## In2AlN3 (Imm2, #44), at the lattice parameters of Ga2AlN3
PBEsol results
electron effective mass m*: 0.18 mₑ

## MgNiAs (F-43m)
PBEsol results
electronic DOS in a window of about ±0.2 eV centered on the Fermi energy: 0.525 states/eV per atom
average band velocity magnitude at EF: 5.802 10⁵ m/s
Hill-averaged shear modulus GH: 42.54 GPa
E_Hill: 112.1 GPa
elastic tensor component C11: 159.4 GPa
elastic tensor component C12: 74.34 GPa

## berndtite (SnS2) (P-3m1, #164), +1% (0001) biaxial strain
PET-OMat-S+D3(BJ) (machine-learned potential) results
strain energy Es: 1.915 meV per atom
average in-plane stress (tensile positive): 1.283 GPa

## fcc Al, at 12 GPa
PBEsol results
lattice constant a: 3.868 angstrom
mass per unit volume: 3.098 g/cc
mean nearest-neighbour (NN) spacing: 2.735 angstrom
shortest center-to-vertex distance in the Al coordination polyhedron: 2.735 angstrom
maximum first-shell bond length around aluminum: 2.735 angstrom
relative volume change: -10.59 %
experiment: Al (cubic, Fm-3m) at ambient pressure: a = 4.049 Å (300 K), density = 2.7 g/cm³ (293 K)

## Ti2HfCN2 (I4/mmm)
r2SCAN results
bulk modulus B0: 270 GPa

## hexagonal LiO (P63/mmc), -1.5% biaxial strain in the (11-20) plane
PET-OMat-S (machine-learned potential) results
atomic volume: 8.1 Å³/atom
experiment: unstrained LiO (P63/mmc): volume = 8.47 Å³/atom (diffraction)

## InAlSb2 (P-4m2, #115)
r2SCAN+D4 results
calculated lowest direct bandgap: 1.008 eV

## Li2RhGa (F-43m)
PBEsol results
mass per unit volume: 5.980 g/cc
mean nearest-neighbour (NN) spacing: 2.562 angstrom
lattice constant a: 5.917 angstrom
⟨dNN⟩ (Rh site, 8-fold coordination): 2.562 angstrom
experiment: a = 6.032 Å

## In4P3Sb (I-42m)
LDA results
atomic volume: 26.6 Å³/atom

## alpha-GeTe (R3m, #160), -3% (0001) biaxial strain, out-of-plane dimension fixed
PBE results
remark: without LO-TO splitting
highest-frequency Γ mode without LO–TO splitting: 140 1/cm
experiment: unstrained GeTe (rhombohedral, R3m): highest zone-centre phonon = 122 cm⁻¹ (A1 mode, Raman)

## α-CaF2, +2% (111) biaxial strain, out-of-plane dimension fixed
LDA results
electron effective mass m*: 0.55 mₑ

## Sc3PbC (Pm-3m)
PBEsol results
VRH Poisson's ratio: 0.188
longitudinal wave velocity of the polycrystalline aggregate: 5.798 km s⁻¹
shear sound speed (polycrystalline): 3.596 km s⁻¹
θD from the mean sound velocity: 447.5 K